tetragonal SnPdCu₆ (space group P4/mmm) | PBE | calculated band gap 0.00 eV
ilmenite zinc tin trioxide, under biaxial strain of +3% in the (0001) plane, other dimensions fixed | GLLB-SC | calculated band gap 2.92 eV; vs measured: unstrained ZnSnO3 (R-3): band gap 3.7 eV (powder, optical absorption)
MgZn4O5 (space group R3m) | TPSS | calculated band gap 0.95 eV; vs measured: Zn0.8Mg0.2O (alloy, wurtzite, P63mc): optical gap 3.75 eV (film, 300 K, nominal composition, Mg fraction 0.1725 by EDX, Tauc plot of absorption)
WMo3S7Se (space group P3m1), +1% biaxial strain in the (0001) plane | PBE+D3(BJ) | calculated band gap 0.40 eV
cubic WRb₂I₆ (space group Fm3̄m) | rev-vdW-DF2 | calculated band gap 0.00 eV
tetragonal InScY₂N₄ (space group I4̄m2), (001)-plane biaxial strain: +4.5% | HSE06 | calculated band gap 1.71 eV
CdHgBe2S4 (space group P3m1) | HSE06+D3(BJ) | calculated band gap 2.17 eV
trigonal PdK₂C₂ (space group P3̄m1) | HSE06 | calculated band gap 2.19 eV; vs measured: optical gap 2.55 eV (at the absorption edge's inflection point, at an unstated temperature, by diffuse reflectance, on a powder)
orthorhombic SnTiHf₂O₈ (space group Immm), +1.5% [010] uniaxial strain | B3LYP | calculated band gap 3.75 eV
TaNbO5 (space group Pmm2), +3.38% shear strain between [100] and [001] | HSE06@PBE | calculated band gap 3.94 eV
chromium diselenide, 2D slab | HSE06 (remark: not the ground state) | calculated band gap 0.00 eV
monoclinic In₃Ag₅Cu₂ (space group Pm), (001)-plane biaxial strain: -3% | PBE | calculated band gap 0.00 eV
trigonal TiZrBr₃Cl₃ (space group P31m), (0001)-plane biaxial strain: +1% | PBE | calculated band gap 0.00 eV
tetragonal NiSnPF (space group P4/mmm), 8 GPa | HSE06 | calculated band gap 0.00 eV
macedonite (lead titanium oxide) | HSE06 | calculated band gap 2.88 eV
Hf3CN2 (space group C2/m), C2/m order with 44% unlike pairs | PBE | calculated band gap 0.00 eV
tetragonal silicon(IV) oxide (space group I4₁/amd) | PBE+D3(BJ) | calculated band gap 6.02 eV; vs measured: SiO2 (amorphous, fused silica): band gap 9.0 eV (298 K)
orthorhombic SnSi₃Ge₄ (space group I2₁2₁2₁) | HSE06@PBE | calculated band gap 0.93 eV
CoPdNi2Ge4 (space group Pm), -3.6% biaxial strain in the (001) plane | PBE | calculated band gap 0.00 eV
AgScF4 (space group R-3m) | LDA | calculated band gap 2.20 eV
monoclinic AlGaAs₂ (space group Cm), (001)-plane biaxial strain: +1% | LDA | calculated band gap 0.65 eV
tetragonal TiZrBa₂O₆ (space group P4/mmm), +3% [110] uniaxial strain | r2SCAN | calculated band gap 2.12 eV; vs measured: unstrained TiZrBa2O6 (alloy, Pm-3m): band gap 3.3 eV (diffuse reflectance)
monoclinic ZnCdCl₄ (space group C2/m), (100)-plane biaxial strain: -1.2% | optB88-vdW | calculated band gap 3.82 eV
tetragonal Ga₂Zr₃ (space group P4/mbm), (001)-plane biaxial strain: +1.5% | PBEsol | calculated band gap 0.00 eV